crystal  symmetry  case  functional  remark  result  experimental value
SrAgO₂  P4/mmm  -  DFT-HSE06  -  formation energy -1.39 eV per atom  -
V₂Mo₃  R3̄m  -  DFT-PBEsol  -  bulk modulus 249 GPa  -
Cu₄Bi  I4/m  -  DFT-r2SCAN  -  calculated band gap 0.00 eV  -
Al₇P₆As  R3m  -  PET-MAD-S 1.6 (machine-learned potential)  -  formation energy -0.72 eV per atom  -
Co7Al  Fm-3m  +1.5% uniaxial strain along [001]  DFT-HSE06  -  volume 11.7 Å³ per atom  -
TiPtGe  P6₃mc  -  PET-OMAD-S (machine-learned potential)  -  bulk modulus 148 GPa  -
ordered In₀.₄Ga₀.₆P₀.₈Sb₀.₂  R3m  -0.8% biaxial strain parallel to (0001)  r²SCAN+D3(BJ)-ATM  -  energy relative to the unstrained cell 1.503 meV/atom; mean in-plane stress, positive in tension -1.280 GPa  -
RbCdBiI6  P312  at 3 GPa  DFT-r2SCAN  -  mean electronic relative permittivity 4.762; long-wavelength refractive index (mean over directions) 2.182; birefringence (extraordinary less ordinary index) -0.138  -
ordered Na₀.₅Li₀.₅BeP  P3̄m1  -  DFT-PBEsol  -  lowest optical phonon at the zone centre (negative if imaginary) 115.6 cm⁻¹; mean electronic relative permittivity 8.783; long-wavelength refractive index (mean over directions) 2.964  -
ordered Mg₂In₀.₅Ga₀.₅NbN₄  Pm  -  DFT-r2SCAN  -  static dielectric constant 10.7  -
ZnAl₂GeO₆  R3  in the ZnAl₂SnO₆ lattice  DD-r²SCANH  -  calculated band gap 6.35 eV  -
CdZnSeTe  P3m1  -4.5% biaxial strain in the (0001) plane, other dimensions held  DFT-r2SCAN  -  energy relative to the unstrained cell 43.84 meV/atom; mean in-plane stress, positive in tension -5.983 GPa  -
Cu₂HgTiSe₂Te₂  Fmm2  -  DFT-PBEsol  -  density of states within about 0.2 eV of the Fermi level 0.103 states/eV per atom; shear modulus (Hill average) 10.29 GPa; Young's modulus (Hill average) 29.22 GPa; Poisson's ratio (Hill average) 0.420; longitudinal speed of sound in a polycrystal 3.384 km/s; transverse speed of sound in a polycrystal 1.260 km/s  -
CeCuGe  P6₃/mmc  -  DFT-PBEsol  -  spin polarisation near the Fermi level 74.38 %; largest spin moment on one atom 0.682 μB  ordered moment = 1.11 μB (for Ce, 1.5 K, neutron powder diffraction)
Ti4Al  I4/m  -  HISS  -  density of states within about 0.2 eV of the Fermi level 0.854 states/eV per atom  -
Mg2ZnO3  Cc  +1.2% biaxial strain in the (001) plane  DFT-r2SCAN  -  lowest optical phonon at the zone centre (negative if imaginary) 122.4 cm⁻¹; mean electronic relative permittivity 3.225; long-wavelength refractive index (mean over directions) 1.796  -
Ba₂Au₃Pb  Pmm2  -  DFT-HSE06  without LO-TO splitting  highest zone-center phonon frequency 124 cm⁻¹  -
Cu₂CdSiS₂Te₂  C2  under uniaxial strain of +1% in the [001] direction  DFT (LDA)  -  calculated band gap 0.60 eV  -
Cs2RbNbSe3Te  Cm  -  DFT (LDA)  -  formation energy -1.03 eV per atom  -
Cs₂ScLuS₄  P3̄m1  -  PET-MAD-S 1.6+D3(BJ) (machine-learned potential)  -  lowest optical phonon at the zone centre (negative if imaginary) 41.35 cm⁻¹  -
CdHgZn2Se4  P-42m  +4.5% shear strain between [110] and [001]  DFT-r2SCAN  without LO-TO splitting  highest zone-center phonon frequency 200 cm⁻¹  -
Na₂AgCuSe₂  P6̄m2  -  PET-OMat-S (machine-learned potential)  -  volume 22.1 Å³ per atom  -
Ni₇Al  I4/mmm  -0.75% biaxial strain parallel to (100)  PET-OMat-S (machine-learned potential)  -  lowest optical phonon at the zone centre (negative if imaginary) 150.3 cm⁻¹  -
RbRhTe2  R-3m  -  M11-L  -  mean electron effective mass 0.35 electron masses  -